formula, space group, case, functional, result, experiment
InI, Cmcm, -, DFT-PBEsol, lattice constant a 4.741 Å; lattice constant b 12.46 Å; lattice constant c 4.690 Å; density 5.797 g/cm³; mean distance to the nearest neighbour 3.203 Å, "a = 4.763, b = 12.781, c = 4.909 Å (diffraction, on the paper's own axes), density 5.39 g/cm³ (orthorhombic, calculated from crystal structure)"
8H-SiC, P63mc, +1.6% biaxial strain in the (0001) plane, GFN1-xTB (tight binding), theoretical band gap 2.13 eV, "unstrained SiC (8H, P63mc): band gap 2.86 eV (indirect, exciton gap)"
CoNiCuIn, F4̄3m, -, RPBE, theoretical band gap 0.00 eV, -
GeSi₂N₄, Cc, -0.75% (001) biaxial strain, GFN1-xTB (tight binding), theoretical band gap 3.66 eV, -
Cu₃Co, Pmm2, -, rSCAN, magnetic moment 0.46 μB per atom, -
ThPt₂Si₂, I4/mmm, -2.4% (100) biaxial strain, DFT (LDA), density of states within about 0.2 eV of the Fermi level 0.462 states/eV per atom, -
GaBP₂, R3m, +1.6% (0001) biaxial strain, DFT-PBE, lowest optical phonon at the zone centre (negative if imaginary) 129.4 cm⁻¹, -
CrGeTe₃, -, "2D sheet, +2.4% in-plane biaxial strain", HSEsol, ionization energy 5.61 eV, -
LiBiTi₂O₆, Pmm2, uniaxially strained by +2.4% along [100], DFT-PBE, longest distance from Li to its first shell of neighbours 2.039 Å; mean transverse strain -1.227 %, -
Na₄Br₃Cl, Pm3̄m, under an applied pressure of 1 GPa, rev-vdW-DF2, electron effective mass 0.32 electron masses, -
MoReTe₄, -, "2D sheet, ε_xx = +2.4%, other strain components zero, x ∥ shortest lattice vector", DFT (LDA), work function 4.68 eV, -
MoSb2, Pnnm, -0.8% biaxial strain in the (001) plane, DFT-PBE, density of states within about 0.2 eV of the Fermi level 0.760 states/eV per atom, -